Q: What does DFT (PBE) give for CaF2-type NiSi<sub>2</sub>?
A: The V/N is 13.5 Å3/atom.
In experiments on it, the volume is 13.17 Å³/atom (diffraction).

Q: What does r2SCAN+rVV10 give for Cs2RbTe2 (space group R-3m)?
A: The V/N is 48.2 Å3/atom.